Simulation summary

When unstrained NaH (B1, Fm-3m) is measured, the refractive index is 1.47 (at 589 nm). Calculations on rock-salt sodium hydride (-1.5% equibiaxial strain in (001)) with GGA-PBEsol yield a lowest optical phonon at the zone centre (negative if imaginary) of 481.4 cm⁻¹, a mean electronic relative permittivity of 3.263, a long-wavelength refractive index (mean over directions) of 1.806 and a birefringence (extraordinary less ordinary index) of 0.014.
With GGA-PBE, we obtain for B2NP (space group R3m) (remark: doubtful: the gap is so narrow that the bands may be inverted) a mean electron effective mass of 0.41 electron masses.
Calculations on Cd2Bi2Te5 (space group P-3m1) with LDA (VWN) (remark: doubtful) yield a density of states within about 0.2 eV of the Fermi level of 0.090 states/eV per atom.
Measurements on Pd (Fm-3m) find a = 3.891 Å and a density of 12.02 g/cm³ (at STP). Calculations on face-centered cubic palladium with GGA-PBEsol yield a lattice constant a of 3.881 Å, a density of 12.09 g/cm³, a mean distance to the nearest neighbour of 2.744 Å and a shortest distance from Pd to another atom of 2.744 Å.
With GGA-PBEsol, we obtain for θ-Al2O3 (space group C2/m) a mean electron effective mass of 0.36 electron masses.
Calculations on NbPt2Si3 (space group Pmc21) with GGA-PBE (remark: doubtful: it includes the strain energy of another functional's geometry) yield a formation energy of -0.63 eV per atom.
As measured, CsCl (Pm-3m) has a highest zone-centre phonon of 101 cm⁻¹ (film, far-infrared transmission). Calculations on alpha-caesium chloride (space group Pm-3m) (-1.5% equibiaxial strain in (111)) with GGA-PBEsol (remark: without LO-TO splitting) yield a highest zone-center phonon frequency of 104 cm⁻¹.
With PBE+U, we obtain for Li3CoAs2O8 (space group P2_1/c) a formation energy of -1.90 eV per atom.
Calculations on ordered Ba0.5Sr0.5Al4 (space group Cmmm) with SevenNet-0 (machine-learned potential) yield a bulk modulus of 47 GPa.
With GGA-PBEsol, we obtain for Na3CaYSe4 (space group P-43m) an elastic constant C44 of 9.07 GPa, a Poisson's ratio (Hill average) of 0.380, a longitudinal speed of sound in a polycrystal of 3.923 km/s, a transverse speed of sound in a polycrystal of 1.726 km/s and an elastic Debye temperature of 186.2 K.
Calculations on Ti3Mn3InAs (space group Amm2) with GGA-PBEsol (remark: doubtful) yield a formation energy of -0.15 eV per atom.
Calculations on ordered Hf0.5Ti0.5O2 (space group P-4m2) with PW91 (remark: doubtful) yield a hole mass (harmonic mean over directions) of 1.247 m_e.
Calculations on Ti3Mn3Sn2 (space group P-6m2) with GGA-PBE (remark: doubtful) yield a lattice constant a of 5.820 Å, a lattice constant c of 4.496 Å, a density of 6.872 g/cm³, a mean distance to the nearest neighbour of 2.779 Å, a shortest distance from Ti to its first shell of neighbours of 2.749 Å and a longest distance from Ti to its first shell of neighbours of 3.071 Å.
Calculations on NbCrP8 (space group C2) with AM05 yield a computed band gap of 0.00 eV.
With GGA-PBEsol, we obtain for TiNbN2 (space group P4/mmm) ([110], [001] shear strain component = +3%) a density of states within about 0.2 eV of the Fermi level of 0.462 states/eV per atom, a mean Fermi velocity of 7.666 10⁵ m/s, an energy relative to the unstrained cell of 4.092 meV/atom and a shear stress of 4.196 GPa.
Calculations on CrIr3 (space group Pm-3m) with GGA-PBE yield a lowest optical phonon at the zone centre (negative if imaginary) of 121.1 cm⁻¹.
Calculations on Fe2Co3Pt (space group Cmmm) with GGA-PBE yield a volume of 12.2 Å³ per atom.
With GGA-PBEsol, we obtain for a sheet of HfSTe a work function of 5.22 eV.
Calculations on Ta3ZrC4 (space group Cmmm) with r²SCAN yield a formation energy of -0.83 eV per atom.
With PET-OMat-S (machine-learned potential), we obtain for TaVMoO8 (space group Cm) (under uniaxial strain of +2% in the [001] direction) a volume of 13.9 Å³ per atom.
With PBE+D3(BJ), we obtain for BiSbS3 (space group R3m) a bulk modulus of 38 GPa.
Calculations on InB5N2Sb4 (space group P3m1) with r²SCAN yield a formation energy of 0.44 eV per atom.
Calculations on zinc(II) chloride (space group R-3m) with mBJ yield a computed band gap of 6.30 eV.
In experiments on PbSnO3 (Fd-3m), the volume is 15.39 Å³/atom (diffraction). With GGA-PBE, we obtain for cubic perovskite PbSnO3 (space group Pm-3m) a volume of 14.0 Å³ per atom.